Simulation summary

With r2SCAN, we obtain for SnGe<sub>4</sub>Si (space group I-4m2, tetragonal) a mean atomic volume of 24.2 Å³/atom.
Calculations on ZrNbSi (space group P3m1, trigonal) with MACE-MPA-0 (machine-learned potential) yield a mean atomic volume of 19.4 Å³/atom.
Calculations on NaSnP (space group P63mc) with LDA yield a mean atomic volume of 24.1 Å³/atom.
With r2SCAN, we obtain for ScP2 (space group P6/mmm) a mean atomic volume of 16.6 Å³/atom.
With LDA, we obtain for TiMo<sub>3</sub> (space group P4/mmm, tetragonal) a mean atomic volume of 15.0 Å³/atom.
With r2SCAN, we obtain for CaZn<sub>2</sub>As<sub>2</sub> (space group P-3m1, trigonal) a mean atomic volume of 20.8 Å³/atom. In experiments on CaZn2As2 (P-3m1), the volume is 21.03 Å³/atom (diffraction).
With MACE-MPA-0+D3(BJ) (machine-learned potential), we obtain for alpha-MgH<sub>2</sub> (space group P4<sub>2</sub>/mnm, tetragonal) (5 GPa) a mean atomic volume of 9.0 Å³/atom. In the lab, MgH2 (P42/mnm) at ambient pressure shows a volume of 10.27 Å³/atom (diffraction).
With PET-OMAD-S (machine-learned potential), we obtain for half-Heusler TiCoSb a mean atomic volume of 16.4 Å³/atom.
With optB88-vdW, we obtain for wurtzite AlN (space group P63mc) (at 6 GPa) a mean atomic volume of 10.4 Å³/atom. Experiment gives AlN (P63mc) at ambient pressure a volume of 10.43 Å³/atom (diffraction).
Calculations on scheelite-type BaWO<sub>4</sub> (space group I4<sub>1</sub>/a, tetragonal) with LDA yield a mean atomic volume of 15.9 Å³/atom.
Calculations on WMoC (space group R3m, rhombohedral) with PBEsol yield a mean atomic volume of 12.2 Å³/atom.
With PBE, we obtain for Ga-I (20 GPa) a mean atomic volume of 16.4 Å³/atom. Experimentally, Ga (Cmce) at ambient pressure has a volume of 19.59 Å³/atom (diffraction).
With rigid-ion Morse (force field), we obtain for MgO (space group Fm-3m) (+2.4% biaxial strain in the (001) plane) a mean atomic volume of 9.8 Å³/atom. In experiments on unstrained MgO (Fm-3m), the volume is 9.34 Å³/atom (diffraction).
With PBEsol, we obtain for RbO<sub>3</sub>Br (space group R3m, rhombohedral) a mean atomic volume of 17.6 Å³/atom.
With PBE, we obtain for cubic antiperovskite Ca<sub>3</sub>NSb (+1.2% axial strain in the [001] direction) a mean atomic volume of 23.3 Å³/atom. Experiment gives unstrained Ca3NSb (Pm-3m) a volume of 22.87 Å³/atom (diffraction).
Calculations on GeS (space group R3m, rhombohedral) with PW91 yield a mean atomic volume of 20.8 Å³/atom. Experiment gives GeS (Pnma) a volume of 20.54 Å³/atom (diffraction).
Calculations on perovskite KZnF3 (space group Pm-3m) with PBEsol yield a mean atomic volume of 13.3 Å³/atom. Measurements on KZnF3 (Pm-3m) find a volume of 13.29 Å³/atom (diffraction).
Calculations on rock-salt SrO with revPBE+D3(BJ) yield a mean atomic volume of 17.5 Å³/atom. Measurements on SrO (Fm-3m) find a volume of 17.01 Å³/atom (diffraction).
Calculations on fluorite-type PtAl<sub>2</sub> (space group Fm-3m, cubic) with r2SCAN yield a mean atomic volume of 17.2 Å³/atom. Experimentally, it has a volume of 17.20 Å³/atom (diffraction).
With PBE, we obtain for GaN (-2% axial strain in the [0001] direction) a mean atomic volume of 11.6 Å³/atom. As measured, unstrained GaN (P63mc) has a volume of 11.52 Å³/atom (diffraction).
Calculations on tetragonal PbTiO3 (space group P4mm) (+1.6% biaxial strain in the (001) plane) with PW91+SOC (remark: doubtful: it relaxed to a cell whose proportions differ from the given one's by over 8%) yield a mean atomic volume of 13.9 Å³/atom. When unstrained PbTiO3 (P4mm) is measured, the volume is 12.63 Å³/atom (diffraction).
Calculations on Ge<sub>5</sub>Si (space group P3m1, trigonal) ((11-20)-plane biaxial strain: +2.25%) with rev-vdW-DF2 yield a mean atomic volume of 24.3 Å³/atom.
Calculations on GeC (space group R-3m) with GFN1-xTB (tight binding) yield a mean atomic volume of 12.9 Å³/atom.
With BLYP, we obtain for zinc-blende BP (space group F-43m, cubic) a mean atomic volume of 12.5 Å³/atom. As measured, it has a volume of 11.77 Å³/atom (diffraction).
Calculations on D019 Ni<sub>3</sub>Zr (space group P6<sub>3</sub>/mmc, hexagonal) with r2SCAN yield a mean atomic volume of 12.8 Å³/atom. In experiments on Ni3Zr (P63/mmc), the volume is 13.13 Å³/atom (diffraction).
With PET-OMAD-S (machine-learned potential), we obtain for YSi<sub>2</sub> (space group R-3m, rhombohedral) a mean atomic volume of 20.3 Å³/atom. When YSi2 (P6/mmm) is measured, the volume is 17.71 Å³/atom (diffraction).
With PBEsol, we obtain for LiZnP (space group F-43m, cubic) a mean atomic volume of 15.2 Å³/atom. Measurements on it find a volume of 16.08 Å³/atom (diffraction).
With PBEsol, we obtain for Rb<sub>4</sub>ICl<sub>3</sub> (space group Pm-3m, cubic) a mean atomic volume of 39.2 Å³/atom.
Calculations on CaMg<sub>2</sub>SbAs (space group P-3m1, trigonal) (superlattice, 2/2 stacking) with PBEsol yield a mean atomic volume of 25.4 Å³/atom.
Calculations on Sn2GeSi (space group P-4m2) (+3.6% biaxial strain in the (001) plane) with LDA yield a mean atomic volume of 27.6 Å³/atom.
With PBE, we obtain for Al<sub>3</sub>Ag (space group P4/mmm, tetragonal) a mean atomic volume of 16.8 Å³/atom.
With rSCAN, we obtain for TiPdGe (space group F-43m, cubic) a mean atomic volume of 17.2 Å³/atom. In experiments on TiPdGe (P-62m), the volume is 15.52 Å³/atom (293 K, diffraction).